compound  space group  system  functional  remark  result  expt.
ZnInAlS4  No. 82  -  DFT (r2SCAN)  -  density of states effective mass for electrons 0.28 m_e; N_c at 300 K 3.7e+18 cm⁻³; energy separation to the next conduction band 0.92 eV; effective mass of holes 1.3 m_e; density of states effective mass of holes 5.0 m_e; N_V (300 K) 2.8e+20 cm⁻³  -
NbRh6Pt2  C2/m  -  DFT (r2SCAN)  -  elastic modulus c44 173 GPa; elastic modulus c55 124 GPa; elastic modulus c66 171 GPa; elastic modulus c15 28.3 GPa; elastic modulus c25 5.8 GPa; elastic modulus c35 -38.6 GPa  -
alpha-Fe6Ga5  -  -  DFT (r2SCAN)  -  electron occupation of the 3d subshell per iron atom 6.7; occupied Fe 3d band center relative to the Fermi level -2.78 eV; electron occupation of the 4s subshell per gallium atom 1.2; occupied Ga 4s band center relative to the Fermi level -7.06 eV; electron occupation of the 4p subshell per gallium atom 2.4; occupied Ga 4p band center relative to the Fermi level -4.00 eV  -
CoSi  No. 62  -  DFT (r2SCAN)  -  shear elastic modulus 135 GPa; Young's modulus of elasticity 329 GPa; Poisson's coefficient ν 0.22; density 6.29 g/cm³; modulus of hydrostatic compression 189 GPa; universal elastic anisotropy (A_U) 0.47  CoSi (B20, P213): density = 6.5 g/cm³; CoSi (P213): bulk modulus = 207 GPa
Ca2MgPt2Sn3  No. 8  -  DFT (r2SCAN)  -  mean Bader charge on calcium atoms 1.38 e; mean Bader charge on magnesium atoms 1.50 e; mean Bader charge on platinum atoms -1.92 e; mean Bader charge on tin atoms -0.14 e  -
Mg3NiIr2In3  No. 189  -  DFT (r2SCAN)  metallic, and in good metals electrons carry most of the heat  Pugh's ductility index (B/G) 2.47; longitudinal speed of sound 4.30 km/s; sound velocity v_T (shear mode) 2.20 km/s; average elastic wave velocity v_m 2.47 km/s; Debye characteristic temperature 284 K; minimal lattice thermal conductivity (k_min) 0.72 W/(m·K)  -
pyrochlore Gd2Pd2O7  -  gadolinium-155 Mössbauer spectra  DFT (r2SCAN)  -  Gd Mössbauer isomer shift with respect to a source in SmPd3 0.50 mm/s; quadrupole coupling eQV_zz at the Gd site -8.88 mm/s; principal EFG component V_zz at the Gd site -20.2 ×10²¹ V/m²; quadrupole asymmetry parameter for gadolinium 0.00  -
Ca6CuGa5  Cmmm  -  DFT (r2SCAN)  -  shear elastic modulus 22.2 GPa; Young's modulus of elasticity 56.6 GPa; Poisson's coefficient ν 0.28; density 3.77 g/cm³; modulus of hydrostatic compression 42.3 GPa; universal elastic anisotropy (A_U) 3.6  -